K3NbO(HF2)F5 (C2/c); DFT (r2SCAN); V/N: 16.0 Å³ per atom; vs measured: volume = 16.28 Å³/atom (diffraction)
Ba2PdTeO6 (C2/m); DFT (r2SCAN); V/N: 15.0 Å³ per atom
PdPtAu14 (Amm2); DFT (r2SCAN); V/N: 17.2 Å³ per atom
Ni2GeSe3 (P-3m1); r2SCAN+rVV10; V/N: 17.5 Å³ per atom
Ti2Pt9Sn (P4/mmm); DFT (r2SCAN); V/N: 15.5 Å³ per atom
BaSr2WN4 (Pbca); DFT (r2SCAN); V/N: 19.3 Å³ per atom
strontium nitride fluoride (Sr2NF) (R3m); DFT (r2SCAN); V/N: 19.0 Å³ per atom
BaPdCu5P2 (P4/mmm); DFT (r2SCAN); V/N: 16.6 Å³ per atom